At the r²SCAN level, NpAsTe (#129) shows a cell volume per atom of 25.7 Å3/atom. According to PET-OMAD-S (machine-learned potential), TiNbAl6 intermetallic (#65) has a ΔHf of -0.41 eV atom⁻¹. At the HSE level, Ni2GeO4 (nickel germanate) (#227) (+3% [110] uniaxial strain) shows a cell volume per atom of 10.1 Å3/atom. At the MS2 level, Sn3As4 (tin arsenide) (#215) (under an applied pressure of 3 GPa) shows a calculated lowest direct bandgap of 0.827 eV. According to HSE, ordered Si0.5Sn0.5 (#91) (+5.4% shear deformation between [100] and [001]) has a calculated lowest direct bandgap of 0.215 eV, an E(ε) − E(0) of 13.07 meV/atom and a shear component of the stress tensor of 3.000 GPa. At the PET-OMat-S (machine-learned potential) level, RuRh4Ni5 intermetallic (#156) shows a bulk modulus K of 221 GPa. At the GGA-PBEsol level, Rh2Cd3 (P-3m1) shows a cell volume per atom of 18.5 Å3/atom. In the lab, Ag7Zr6F31 (R-3) shows a volume of 12.61 Å³/atom (diffraction). According to r²SCAN, Ag7Zr6F31 (silver zirconium fluoride) (#148) has a cell volume per atom of 12.5 Å3/atom. At the TASK level, HfZr2SiC4 (P3m1) (at 2.5 GPa) (remark: doubtful) shows a mh* (harmonic average over directions) of 1.025 m₀. At the r²SCAN level, ScRuZn5 (P4/mmm) shows a cell volume per atom of 16.6 Å3/atom. At the r²SCAN level, Pt4CuZn3 intermetallic (#139) (+3% (110) biaxial strain, out-of-plane dimension fixed) (remark: doubtful) shows an E(ε) − E(0) of 32.40 meV/atom. According to AK13, PbSnMgTe3 (lead tin magnesium telluride) (#12) (C2 chemical order, 57% hetero-pairs) has a mh* (harmonic average over directions) of 0.167 m₀. According to optPBE-vdW, KCu4As3 (potassium copper arsenide) (#123) has a cell volume per atom of 19.6 Å3/atom. Experiment gives Mg0.5Zn0.5O (alloy, P63mc) a band gap of 4.5 eV (film). According to MS1, ordered Mg0.5Zn0.5O (#12) has a calculated E_gap of 2.46 eV. According to PET-OMat-S (machine-learned potential), AuSnSb (gold tin antimonide) (#216) has a longitudinal acoustic velocity (polycrystalline average) of 2.963 km s⁻¹, a transverse elastic wave velocity in the polycrystal of 0.962 km s⁻¹ and a Debye temperature from elastic wave velocities of 109.0 K. At the r2SCAN+D3(BJ) level, C14H8ClNO2 (P212121) (at 4.5 GPa) shows a distance from chlorine to the furthest atom in its first coordination sphere of 1.722 Å and a volumetric strain of -17.38 %.